Computed values

Yb2CdS4 [Fd-3m] / rev-vdW-DF2 (remark: in its own antiferromagnetic order) / net spin moment 0.0 Bohr magnetons per atom
rock-salt BaO, structure from r2SCAN relaxation / HSE06 / computed energy gap 3.3 eV; vs observed: band gap = 3.8 eV (cubic, 300 K)
rutile MnF2 [P42/mnm] / LDA (remark: the highest polar mode's) / zone-centre transverse optical phonon frequency 384 cm^-1
YNiAl [P6̄2m, hexagonal] / revTPSS / cell volume per atom 18 Å^3/atom
portlandite (Ca(OH)₂) / PET-MAD, harmonic, on a structure that the potential relaxed and DFT didn't (remark: without LO-TO splitting) / highest-frequency Γ mode without LO–TO splitting 3828 cm^-1; vs observed: highest zone-centre phonon = 3645 cm⁻¹ (brucite type, powder, infrared spectroscopy)
Cs₂Hg₃S₄ [Ibam, orthorhombic], cell and ions relaxed in r2SCAN+rVV10 / evGW0 / computed energy gap 3.5 eV; vs observed: optical gap = 2.8 eV (roughly, at an unstated temperature)
PbBiO₂Cl [Cmcm, orthorhombic] / r²SCAN0 / computed energy gap 4.2 eV; vs observed: optical gap = 2.45 eV (at an unstated temperature, by diffuse reflectance, on a powder)
hcp Er / PBE / bulk modulus 44 GPa; vs observed: bulk modulus = 41.1 GPa (298 K, isothermal)
rock-salt YbSe / rev-vdW-DF2 / lattice constant a 5.796 Å; vs observed: a = 5.93 Å
KEuPSe₄ [P2₁/m, monoclinic] / optB88-vdW / formation energy per atom -1.0 eV/atom
orthorhombic CaCl₂ [Pnnm, orthorhombic] / PET-MAD (a learned potential that was trained on r²SCAN), at its own relaxed structure and not DFT's / formation energy per atom -2.7 eV/atom; vs observed: formation enthalpy = -795.8 kJ/mol (hydrophilite, 298.15 K)
VMoO₅ [P4/n, tetragonal], using the Hubbard-U-corrected r2SCAN-rVV10 structure / G0W0@HSE06 with spin-orbit coupling / computed energy gap 3.6 eV; vs observed: optical gap = 0.9 eV (direct allowed plot, lower of two edges, photoacoustic spectroscopy)
211 MAX phase V₂AlC / B3LYP (remark: without LO-TO splitting) / highest-frequency Γ mode without LO–TO splitting 674 cm^-1
rock-salt YbS [Fm3̄m, cubic] / MS2 / cell volume per atom 21 Å^3/atom; vs observed: volume = 22.87 Å³/atom (diffraction)
IrSi₃ [P6₃mc, hexagonal] / r²SCANh / lattice constant a 4.716 Å / lattice parameter c 6.385 Å; vs observed: a = 4.35, c = 6.63 Å (hexagonal)
CeSn₃ [Pm3̄m, cubic] / AM05 / bulk modulus 70 GPa; vs observed: bulk modulus = 54 GPa
green phase BaEr₂CuO₅ / revPBE+D3 / lattice constant a 12.079 Å / b-axis lattice constant 5.628 Å / lattice parameter c 7.093 Å; vs observed: a = 12.142, b = 5.646, c = 7.107 Å (diffraction, on the paper's own axes)
PbVO2(SeO3)F [Pbca] / B3LYP / lattice constant a 8.303 Å / b-axis lattice constant 13.346 Å / lattice parameter c 10.068 Å; vs observed: a = 8.147, b = 13.026, c = 9.812 Å (293 K, diffraction, on the paper's own axes)
orthorhombic I [Cmce] / HSEsol / lattice constant a 7.501 Å / b-axis lattice constant 4.505 Å / lattice parameter c 9.718 Å; vs observed: a = 4.78, c = 9.77 Å (on the paper's own axes)
BiTeI [P3m1] / optB88-vdW (remark: without LO-TO splitting) / highest-frequency Γ mode without LO–TO splitting 146 cm^-1; vs observed: highest zone-centre phonon = 150 cm⁻¹ (trigonal layered ambient-pressure phase, single crystal, polarised Raman spectroscopy)
rock-salt LaTe [Fm3̄m, cubic] / r²SCAN, corrected for spin-orbit coupling / formation energy per atom -1.8 eV/atom; vs observed: formation enthalpy = -279.2 kJ/mol (298 K, Knudsen effusion mass spectrometry)
rock-salt CaO [Fm-3m] / r2SCAN / longitudinal acoustic velocity (vL) 8.19 km s⁻¹ / transverse elastic wave velocity 4.93 km s⁻¹ / Debye temperature 677 K; vs observed: longitudinal speed of sound = 7.933 km/s (rock salt, 273 K, Hill average of single-crystal constants, ultrasonic pulse), transverse speed of sound = 4.92 km/s (rock salt, 298 K, Hill average of single-crystal constants, ultrasonic pulse), Debye temperature = 654 K (lime, from elastic constants)
cubic ZnS / LDA / formation energy per atom -0.8 eV/atom; vs observed: formation enthalpy = -205.98 kJ/mol (298 K, more stable of two crystalline forms)
wolframite InNbO₄ / r²SCANh / cell volume per atom 12 Å^3/atom; vs observed: volume = 11.96 Å³/atom (diffraction)